DFT results

## (110)-oriented cubic Cs2 F6 Ru1 Tl1 surface (#225), d_slab = 13.0 Å
HSE06 results
ionisation energy: 5.1 eV

## tetragonal La3 N3 Ni2 Sb2 (#139)
PBEsol results
cell volume per atom: 18 Å³ per atom

## tetragonal C1 In2 S1 (#115)
AFQMC results
crystal binding energy relative to isolated atoms: 3.880 eV per atom

## monoclinic Al3 As2 Ga1 Sb2 (#8)
PET-OMat-S (machine-learned potential) results
bulk modulus B0: 56 GPa

## MgSc2Pt2 (P4/mbm), (100) surface, 3.7 Å film
TM results
calculated bandgap energy: 0.0 eV

## tetragonal B1 Mn1 (#141)
SCAN+rVV10 results
net spin moment: 1.0 μB per atom
experiment: B1 Mn1 (Pnma): net moment = 0.92 μB/atom (at 10 K, by vibrating-sample magnetometry, on a single crystal)

## BaCaTe4 (P4/nbm)
HSE06 results
cell volume per atom: 35 Å³ per atom

## orthorhombic Co1 Fe5 Pd4 (#47)
HSE06 results
remark: doubtful: it includes the strain energy of another functional's geometry
E_f: -0.3 eV per atom

## beta-Mn2V2O7 (C2/m)
r²SCAN+rVV10 results
maximum atom-resolved spin moment: 4.159 μB
experiment: Mn2V2O7 (alpha, triclinic, P-1): ordered moment = 5.19 μB (single crystal, for Mn, 4 K, single-crystal neutron diffraction refinement)

## hexagonal Mn3 Sn1 (#194)
OFR2 results
density of states within about 0.4 eV of the Fermi energy: 0.884 states/eV per atom
spin polarization near the Fermi level: 11.02 %
maximum atom-resolved spin moment: 1.778 μB
experiment: ordered moment = 3 μB (for Mn, by neutron diffraction)

## (001)-oriented tetragonal In1 Se4 Y5 surface (#87), d_slab = 8.7 Å
r²SCAN results
mean NN distance: 2.854 Å
film thickness measured between the outermost atomic centers: 6.455 Å
shortest interatomic contact: 2.769 Å

## celestine (SrSO4) (#62), (001) face, d_slab = 3.4 Å
PBEsol results
ionisation energy: 6.8 eV

## cubic BaFeO3 (#221), point defect As_Fe, site fraction 1/7
PBEsol results
energy of substitution: 0.0 eV

## MgIrAgIn (F-43m), (110) surface, 4.6 Å film
r²SCAN+SOC results
remark: doubtful: it includes the strain energy of another functional's geometry
γ_surf: 1.0 J/m^2

## monoclinic In1 O6 Re1 Sr2 (#14)
PBEsol results
E_f: -2.2 eV per atom

## tetragonal Ag4 Hf1 W4 Zr3 (#107)
PET-OMat-S (machine-learned potential) results
cell volume per atom: 18 Å³ per atom

## cubic Al4 Hf1 Ta1 (#216), point defect Zr_Hf, site fraction 1/4
r²SCAN results
lattice parameter along the a axis: 7.314 Å
average of the 16 shortest interatomic distances from the doping site: 3.073 Å
per-atom volume change ΔV/V0: 0.374 %

## (11-20)-oriented hexagonal C1 Nb2 Si1 surface (#194), d_slab = 8.0 Å
PBEsol results
WF: 4.0 eV

## (10-10)-oriented hexagonal Ni3 Ti7 surface (#186), d_slab = 13.5 Å
EAM (force field) results
γ_surf: 1.5 J/m^2

## (10-10)-oriented hexagonal As1 Hf2 Ni1 P1 surface (#194), d_slab = 13.0 Å
HSE06 results
remark: doubtful: it includes the strain energy of another functional's geometry
γ_surf: 2.0 J/m^2

## Ag2Cu2TiS4 (I-42m)
N12 results
calculated largest eigenvalue gap in the neighborhood of the Fermi level: 1.586 eV
calculated energy separation between the highest filled and lowest empty states: 1.586 eV

## (311)-oriented cubic La3 Sb1 surface (#221), d_slab = 8.9 Å
PBEsol results
WF: 2.9 eV

## Ti8C3N5 (P-1)
r²SCAN+rVV10 results
density of states within about 0.4 eV of the Fermi energy: 0.332 states/eV per atom

## rhombohedral K1 S2 Tb1 (#166)
PBE0 results
calculated energy separation between the highest filled and lowest empty states: 3.719 eV
maximum atom-resolved spin moment: 5.987 μB

## monoclinic As1 In7 N3 P3 (#8)
PBEsol results
E_f: 0.0 eV per atom

## TiS3 (Cmcm), sheet, 2 layers
revTPSS results
ionisation energy: 5.3 eV

## hexagonal Cr1 Ga1 Mg14 (#187), point defect H_i^{×}, supercell size: 32 atoms, reference: pure elements
HSE06 results
remark: doubtful: it includes the strain energy of another functional's geometry
formation energy E_f: 0.2 eV

## rhombohedral Fe1 La2 Na1 O6 (#148), point defect Mn_Fe, site fraction 1/4
mBEEF results
remark: doubtful: it includes the strain energy of another functional's geometry
energy of substitution: -0.8 eV

## hexagonal Co6 Ge6 V1 (#191)
PET-OMat-S (machine-learned potential) results
cell volume per atom: 13 Å³ per atom

## (10-10)-oriented trigonal Pt3 Se1 Te5 surface (#157), d_slab = 18.1 Å
PBEsol results
WF: 4.8 eV

## RhPd2In4 (I4/mmm), neutral Rh-on-In antisite, 28-atom cell
r²SCAN+SOC results
density of states within about 0.4 eV of the Fermi energy: 0.433 states/eV per atom

## (110)-oriented monoclinic Mo1 W5 surface (#12), d_slab = 9.0 Å
r²SCAN+SOC results
remark: doubtful: it includes the strain energy of another functional's geometry
γ_surf: 4.0 J/m^2